Calculated properties

r²SCAN+rVV10 gives CsCo2Se2 (I4/mmm, No. 139) an E_form of -0.61 eV per atom.
r²SCAN+rVV10 predicts that LuOF (R-3m, No. 166) has a ρ of 9.49 g/cm³, an energy above the convex hull of competing phases of 7 meV per atom and an atomisation energy per atom of 6.97 eV per atom.
r2SCAN gives Li4Ni9Si3 (R32) an E_form of -0.25 eV per atom.
r²SCAN+D4 predicts that (H3O)SiH3F2 (P1, No. 1) has a ρ of 1.40 g/cm³ and an energy above the convex hull of competing phases of 237 meV per atom.
HSE06 predicts that TlCu3S2 (P-42m, No. 111) has a net magnetization of 0.00 μB/atom.
PBE predicts that Rb4Li2La3H11 (I4mm, No. 107) has a mean atomic volume of 20.9 Å3/atom.
r2SCAN predicts that TaW3C4 (P-6m2, No. 187) has a mean atomic volume of 10.7 Å3/atom.
r²SCAN+rVV10 predicts that FeNbO4 (I-4m2) has a site magnetic moment (max.) of 3.81 μ_B, a μ_0M_s of 0.00 T and an energy of the lowest non-ferromagnetic order relative to the ferromagnetic state of -267 meV per magnetic atom.
r2SCAN gives LaFeReO6 (C2/c, No. 15) a site magnetic moment (max.) of 3.73 μ_B, a μ_0M_s of 0.40 T, an abs(P(EF)) of 100 % and an energy of the lowest non-ferromagnetic order relative to the ferromagnetic state of 39.5 meV per magnetic atom.
PBE predicts that Ge4Te2SeS (P1, No. 1) has a theoretical band-gap energy of 0.61 eV.
HSEsol gives RbCuHgTe2 (I-4m2, No. 119) an E_form of -0.51 eV per atom.
r2SCAN gives LiCa2AlSi2 (Pmc2_1, No. 26) a shear modulus of 44.3 GPa and a Young's modulus E of 104 GPa.
r²SCAN+rVV10 predicts that CsK4Br5 (I4/m, No. 87) has a ρ of 3.04 g/cm³, an energy above the convex hull of competing phases of 26 meV per atom and an atomisation energy per atom of 3.16 eV per atom.
r²SCAN+rVV10 predicts that Cs3In2Cl9 (R-3c, No. 167) has a net magnetization of 0.00 μB/atom.
PBE predicts that Rh2Sb (Pnma, No. 62) has a B0 of 170 GPa.
r2SCAN predicts that SrRhF6 (R-3m) (remark: the magnetic order is undecided) has a net magnetization of 0.12 μB/atom.
PBE+U gives CaCo(TeO3)2 (P2_1/c, No. 14) a mean atomic volume of 14.1 Å3/atom.
r2SCAN gives NbMnAl (P-62m, No. 189) a net magnetization of 0.85 μB/atom.
r2SCAN gives ScPd2 (I4/mmm, No. 139) an E_form of -0.80 eV per atom.
When WO3 (P21/c) is measured, the formation enthalpy is -842.9 kJ/mol. optB86b-vdW gives WO3 (R3c, No. 161) an E_form of -2.27 eV per atom.
r2SCAN predicts that Ti6Co16Si7 (R-3m, No. 166) has a mean atomic volume of 11.5 Å3/atom.
r²SCAN+rVV10 gives NdAuSb2 (P4/nmm) a mean atomic volume of 25.1 Å3/atom.
r2SCAN gives CrNi (P4/mmm, No. 123) a site magnetic moment (max.) of 2.60 μ_B, a μ_0M_s of 0.09 T and an abs(P(EF)) of 8 %.
r²SCAN+rVV10 gives CsCrCu3As2 (Pnma, No. 62) an E_form of -0.22 eV per atom.